compound & symmetry & case & theory & result & experimental value \\
\hline
O6 Ta3 Ti1 & R-3 & - & r²SCAN+U & density ρ 8.75 g cm⁻³; energy above the convex hull of competing phases 10 meV atom⁻¹ & - \\
N1 Nb1 Zr1 & P4/nmm & spin-orbit: if heavy & isotropic Eliashberg theory in r²SCAN & isotropic Migdal–Eliashberg critical temperature 1.9 K & - \\
KCd4ScTe6 & P-3m1 & - & r²SCAN & magnetic moment per atom 0.00 Bohr magnetons per atom & - \\
Sn3GeS4 & R3 & - & r²SCANh & computed VBM–CBM gap 2.23 eV & Ge0.25Sn0.75S (Pnma): band gap 1.27 eV (nanostructure, diffuse reflectance) \\
ordered K2MgZr0.5Ti0.5Si2 & P-42m & (001) face & r²SCAN & γ_surf 0.15 J/m² & - \\
Ba3 Br2 Sn1 Te4 & Cmc2_1 & - & r²SCAN & density ρ 4.68 g cm⁻³; energy above the convex hull of competing phases 15 meV atom⁻¹; cohesive energy 3.78 eV/atom & - \\
Hf1 O2 & C2/m & (001) face & r²SCAN & γ_surf 1.22 J/m² & - \\
Ge1 Hf1 O6 Sn1 & Pna2_1 & - & r²SCAN & computed VBM–CBM gap 3.54 eV & - \\